Simulation summary

When rock-salt InN [Fm-3m] is calculated with PW91, the atomic volume is 12.9 Å³ per atom. In experiments on InN (P63mc), the volume is 15.39 Å³/atom (diffraction).
When Mn₂AsP₂ [P6₃/mmc] is calculated with rev-vdW-DF2, the atomic volume is 12.9 Å³ per atom.
We ran DFT-PBE on copper strontium tin selenide [Ama2] and found that its atomic volume is 25.8 Å³ per atom.
When PSN [P4/mmm] is calculated with DFT-PBEsol, the atomic volume is 13.3 Å³ per atom.
We ran SevenNet-0 (machine-learned potential) on calcium lanthanum sulphide [I4̄2d] (+2% isotropic strain within the (001) plane) and found that its atomic volume is 24.1 Å³ per atom.
We ran WC on Au₃Zn [Pm3̄m] and found that its atomic volume is 16.6 Å³ per atom. When Au3Zn (Cmce) is measured, the volume is 16.26 Å³/atom (diffraction).
When PbSiCSn [P3m1] is calculated with rev-vdW-DF2, the atomic volume is 20.5 Å³ per atom.
When metallic silver [Cmcm] is calculated with DFT-PBEsol, the atomic volume is 17.4 Å³ per atom. Experimentally, Ag (Fm-3m) has a volume of 17.05 Å³/atom (293 K, diffraction).
We ran SevenNet-0 (machine-learned potential) on Rb₄Pd₃Ni₃S₈ [C2] (+1% isotropic strain within the (001) plane) and found that its atomic volume is 25.1 Å³ per atom.
We ran DFT-PBE on MgCu₄O₅ [R3m] and found that its atomic volume is 11.8 Å³ per atom.
We ran Tersoff (force field) on ordered Si₀.₂₅Ge₀.₇₅ [P4̄m2] and found that its atomic volume is 21.9 Å³ per atom.
We ran MACE-MPA-0 (machine-learned potential) on BaPbZr2O6 [Cm] and found that its atomic volume is 15.3 Å³ per atom.